* RbLaF4 (space group P4/mmm, no. 123): PBEsol crystallographic density Dx 4.64 g/cm³
* MgBe2As2 (space group P-3m1, no. 164): PBE formation energy per atom -0.33 eV atom⁻¹
* Cs2FeF6 (space group I4/mmm, no. 139): r2SCAN formation energy per atom -2.73 eV atom⁻¹
* GdIr2Si2 (space group I4/mmm, no. 139): r2SCAN volume per atom 16.6 A^3/atom
* TiNi6Ga (space group P4/mmm, no. 123): r2SCAN volume per atom 11.2 A^3/atom
* LiYPdGe2 (space group I-4m2, no. 119): r2SCAN net spin moment 0.00 Bohr magnetons per atom
* Sr4Fe2O7 (space group C2/m): r2SCAN+U volume per atom 14.2 A^3/atom
* CuTeSeBr (space group P212121, no. 19): r2SCAN+rVV10 volume per atom 27.9 A^3/atom
* Rb2Pb2S3 (space group I213): PBE crystallographic density Dx 4.14 g/cm³, E_compound − E_competing phases -39 meV atom⁻¹, atomization energy per atom 3.16 eV atom⁻¹
* Sb2Te2O11 (space group C2/c): r2SCAN volume per atom 11.5 A^3/atom
* K5Fe2P4 (space group I222): r2SCAN (remark: the magnetic order is undecided) net spin moment 0.00 Bohr magnetons per atom
* Ni5Ta2S10 (space group P2/m, no. 10): PBE crystallographic density Dx 4.52 g/cm³, E_compound − E_competing phases 112 meV atom⁻¹, atomization energy per atom 4.71 eV atom⁻¹, DOS at the Fermi level 0.37 per eV per atom
* U2Ta3Si4 (space group P21/c, no. 14): PBE net spin moment 0.50 Bohr magnetons per atom
* NiTaO4 (space group P2/c): r2SCAN+U net spin moment 0.17 Bohr magnetons per atom
* PdBi2 (space group Pa-3, no. 205), compare: structure: PBE equilibrium volume V0 (GGA-PBE) 26.55 A^3/atom, GGA-PBE formation energy E_form -0.196 eV atom⁻¹; vs measured: PdBi2 (I4/mmm): volume = 24.46 Å³/atom (diffraction)
* NaSbF6 (space group Fm-3m, no. 225): DD-r2SCANH with spin-orbit coupling calculated bandgap 13.00 eV
* titanite (CaTiSiO5) (space group C2/c, no. 15): r2SCAN bulk modulus B 136 GPa; vs measured: bulk modulus = 131.4 GPa (titanite A2/a, isothermal, high-pressure A2/a phase, fit to data above 3.6 GPa, K' fixed at 4, high-pressure X-ray diffraction)
* Zn2V3F13 (space group R-3m, no. 166): r2SCAN+U (remark: the magnetic order is undecided) net spin moment 0.33 Bohr magnetons per atom
* KVS2 (space group I-42d): r2SCAN net spin moment 0.50 Bohr magnetons per atom
* Mn2CrBrCl5 (space group Cm, no. 8): r2SCAN+U+rVV10 calculated bandgap 1.51 eV
* LiMnP (space group P4/nmm, no. 129): r2SCAN crystallographic density Dx 3.26 g/cm³, E_compound − E_competing phases -100 meV atom⁻¹, atomization energy per atom 3.49 eV atom⁻¹; vs measured: density = 3.05 g/cm³ (LiMnP type, measured density)
* TiCuGeAs (space group P4/nmm, no. 129): PBE net spin moment 0.00 Bohr magnetons per atom
* GdZrN2 (space group R-3m, no. 166): PBE formation energy per atom -1.69 eV atom⁻¹
* Ni(NH3)2Cl2 (space group Cm, no. 8): r2SCAN+rVV10 maximum local moment m_max 1.51 Bohr magnetons, μ_0M_s 0.00 T, FM stabilisation energy against the most favourable competing order -80 meV per magnetic atom